DFT results

crystal  space group  system  functional  remark  result  experiment
rhombohedral Cd4HgTe5  #160  +1.6% biaxial strain in the (0001) plane, other dimensions held  revPBE  -  computed band gap 0.2 eV  unstrained Cd4HgTe5 (alloy, F-43m): band gap 1.05 eV (300 K, optical transmission)
cubic RbBr  #221  -1% biaxial strain in the (001) plane  LDA  -  static dielectric constant κ 7  unstrained RbBr (Fm-3m): static permittivity 4.7 (bulk)
BiSb5Te9  -  2D sheet  PBE0@PBE  -  ionization potential (IP) 5.6 eV  -
orthorhombic GeSi15  #38  -2.4% biaxial strain in the (010) plane  PBEsol  -  strain energy E_s 14.97 meV/atom; avg. in-plane stress (+ = tension) -4.772 GPa  -
trigonal In3AlNAs3  #156  -  PBE+D3  without LO-TO splitting  highest phonon wavenumber at q = 0 (without LO–TO splitting) 667 cm-1  -
monoclinic MgCd2HgTe4  #8  -  MACE-MPA-0+D3(BJ) (machine-learned potential)  -  minimum optical phonon frequency ω_min at the Γ point (imaginary modes negative) 20.14 cm-1  -
ferroelectric LiTaO3  #161  +1.5% uniaxial strain along [11-20], other dimensions held  PBE  without LO-TO splitting  highest phonon wavenumber at q = 0 (without LO–TO splitting) 879 cm-1  -
CoNiF4  Cmmm  -  PBE  -  formation enthalpy -1.7 eV atom⁻¹  -
monoclinic ZrW2Mo  #10  at 5 GPa  PBE  -  V/N 17 A^3/atom  -
Li2Eu  Fd-3m  -  PBEsol  -  formation enthalpy 0.0 eV atom⁻¹  -
MnFeF5  C2/c  -  PBE+U  -  maximum local spin moment 4.650 μ_B  -
rhombohedral CuHFCl  #160  +1% biaxial strain in the (0001) plane  PBE+D3(BJ)  doubtful  hole effective mass m_h* harmonically averaged over directions 0.867 m_0  -